We ran DFT (r2SCAN) on diopside (calcium magnesium disilicate) in C2/c, No. 15 (+2% biaxial strain in the (001) plane) and found that its lattice constant a is 9.946 Å, its lattice constant b is 9.089 Å, its lattice constant c is 5.242 Å, its density is 3.171 g/cm³, its mean distance to the nearest neighbour is 1.735 Å and its shortest distance from O to its first shell of neighbours is 1.598 Å. Measurements on CaMgSi2O6 (C2/c) find a = 9.752, b = 8.926, c = 5.248 Å (powder XRD, on the paper's own axes). Measurements on unstrained CaMgSi2O6 (diopside, C2/c) find a density of 3.28 g/cm³ (specific gravity). We ran PBE+U on Gd4Ni13B4 in Cmmm and found that its volume is 13.6 Å³/atom. When cobalt(II) aluminate spinel (+3.6% biaxial strain in the (001) plane) is calculated with DFT (PBEsol), the density is 4.317 g/cm³, the mean distance to the nearest neighbour is 1.903 Å, the shortest distance from O to its first shell of neighbours is 1.892 Å, the longest distance from O to its first shell of neighbours is 1.972 Å and the strain normal to the (001) plane is -3.997 %. When unstrained CoAl2O4 (cubic, Fd-3m) is measured, the density is 4.37 g/cm³. We ran r²SCAN+D4 on CuHFCl in R3m, No. 160 (-1% biaxial strain in the (0001) plane) and found that its mean electron mass is 0.40 m_e. When Hf2SnPtS8 in P2/m, No. 10 (-1.6% uniaxial strain along [100]) is calculated with r²SCAN+rVV10, the theoretical band gap is 0.95 eV. When MnPtTe2 in P-3m1, No. 164 is calculated with DFT (PBE), the volume is 22.3 Å³/atom. We ran DFT (PBEsol) on NiAgSi4 in P4/mmm (-3% biaxial strain in the (001) plane) and found that its theoretical band gap is 0.00 eV. We ran DFT (r2SCAN) on hafnium zirconate (HfZrO4) in Pmmn, No. 59 (-0.75% biaxial strain in the (001) plane) and found that its energy relative to the unstrained cell is 2.588 meV/atom and its mean in-plane stress, positive in tension is -4.653 GPa. We ran PET-OMat-S (machine-learned potential) on RbN2 in I4/mmm (+0.75% biaxial strain in the (100) plane) and found that its lowest optical phonon at the zone centre (negative if imaginary) is 139.8 cm⁻¹. We ran PBE+D3 on SnSi7C8 in P3m1, No. 156 (-1% uniaxial strain along [0001]) and found that its energy relative to the unstrained cell is 1.754 meV/atom and its uniaxial stress, positive in tension is -5.106 GPa. When MnSn2O5 in Cmcm, No. 63 is calculated with DFT (r2SCAN), the largest spin moment on one atom is 4.520 μB. We ran DFT (r2SCAN) on Ti3VAl2C2 in P3m1, No. 156 and found that its lattice constant a is 3.008 Å, its lattice constant c is 13.58 Å, its density is 4.251 g/cm³, its mean distance to the nearest neighbour is 2.261 Å, its shortest distance from Al to its first shell of neighbours is 2.753 Å and its longest distance from Al to its first shell of neighbours is 3.008 Å. We ran vdW-DF-cx on TaVNb2O10 in Cm, No. 8 (at 10 GPa) and found that its theoretical band gap is 1.49 eV. We ran PW91 on hafnium germanate (HfGeO4) in P-42_1m, No. 113 (+2.4% biaxial strain in the (001) plane, other dimensions held) and found that its hole mass (harmonic mean over directions) is 2.011 m_e. When a two-dimensional (2D) nanosheet of CaH2O2 (-1.5% biaxial strain in its plane) is calculated with DFT (r2SCAN), the ionization energy is 5.19 eV. We ran DFT (PBEsol) on a two-dimensional (2D) nanosheet of FeTaSe4 (+2.4% uniaxial strain along a shortest lattice vector) and found that its density of states within about 0.2 eV of the Fermi level is 0.297 states/eV per atom. When Ir3Co5 in Fmm2 is calculated with DFT (PBEsol), the volume is 11.9 Å³/atom. We ran WC on a two-dimensional (2D) nanosheet of Ge2SSe (+1% biaxial strain in its plane) and found that its hole mass (harmonic mean over directions) is 0.201 m_e, its energy relative to the unstrained cell is 1.478 meV/atom and its mean in-plane stress, positive in tension is 0.657 N/m. We ran DFT (PBE) on HgZn3Te4 in P3m1 and found that its theoretical smallest direct gap is 0.633 eV. When MgGa2P2 in R-3m, No. 166 is calculated with WC, the density of states within about 0.2 eV of the Fermi level is 0.077 states/eV per atom. We ran DFT (r2SCAN) on TiVSi2 in Pmmm (+2.4% shear strain between [100] and [010]) and found that its mean distance to the nearest neighbour is 2.518 Å, its shortest distance from V to its first shell of neighbours is 2.518 Å and its longest distance from V to its first shell of neighbours is 2.815 Å. We ran DFT (PBE) on PdNiGe2 in Pmn21 (+2% uniaxial strain along [001], other dimensions held) and found that its density of states within about 0.2 eV of the Fermi level is 0.329 states/eV per atom. When Al3PAsSb in P3m1, No. 156 is calculated with PBE+D3 (remark: without LO-TO splitting), the top optical phonon is 426 cm-1. When γ-copper monobromide (+2% uniaxial strain along [111]) is calculated with DFT (r2SCAN), the volume is 23.0 Å³/atom. As measured, unstrained CuBr (F-43m) has a volume of 23.09 Å³/atom (diffraction). When Ga2PSb in P-4m2, No. 115 is calculated with DFT (PBE), the volume is 25.2 Å³/atom. When Cu2MnGaTe4 in I-4, No. 82 is calculated with PET-OMat-S (machine-learned potential), the bulk modulus is 48 GPa. We ran LAK on In3Sn2 in Fmmm, No. 69 (+2.4% biaxial strain in the (001) plane) and found that its density of states within about 0.2 eV of the Fermi level is 0.453 states/eV per atom. We ran DFT (r2SCAN) on YSc3In3N7 in R3m, No. 160 and found that its mean electron mass is 0.49 m_e. When NiOsCl6 in C2, No. 5 is calculated with DFT (LDA), the density of states within about 0.2 eV of the Fermi level is 0.493 states/eV per atom and the largest spin moment on one atom is 0.917 μB. We ran DFT (PBEsol) on iron platinum (FePt) in Pm-3m, No. 221 (remark: not the ground state) and found that its net moment is 1.70 μB/atom. When FePt (L1_0, P4/mmm) is measured, the saturation moment per atom is 1.7 μB (approximate value, magnetometry). We ran PET-OMAD-S (machine-learned potential) on SnWS4 in Imma, No. 74 (+0.5% biaxial strain in the (001) plane) and found that its energy relative to the unstrained cell is 0.252 meV/atom and its mean in-plane stress, positive in tension is 0.361 GPa. When NaPb in R-3m is calculated with DFT (PBEsol), the volume is 28.4 Å³/atom. Experimentally, NaPb (I41/acd) has a volume of 31.04 Å³/atom (diffraction).